1. ErPdBi (F-43m): RPBE polycrystalline shear modulus G 34.9 GPa, polycrystalline elastic modulus E 90.4 GPa, isotropic Poisson's ratio 0.296, C11 116 GPa, C12 52.8 GPa, C13 52.8 GPa [experiment: Young's modulus = 110 GPa (half-Heusler, polycrystal, spark plasma sintered, PEM)]
2. iron molybdenum oxide (Fe2Mo3O8) (P6_3mc): vdW-DF-cx V/N 10.9 Å³ per atom [experiment: volume = 11.20 Å³/atom (diffraction)]
3. Li2O (Fm-3m), on the r2SCAN structure: AFQMC crystal cohesive energy 4.02 eV atom⁻¹ [experiment: cohesive energy = 279.7 kcal/mol, or 4.043 eV per atom (experimental atomization energy per formula unit)]
4. gadolinium scandium sulfide (GdScS3) (Pnma): r²SCAN0 cell length a 7.044 Å, cell length b 9.520 Å, cell parameter along the c axis 6.423 Å [experiment: a = 7.036, b = 9.457, c = 6.383 Å (diffraction, on the paper's own axes)]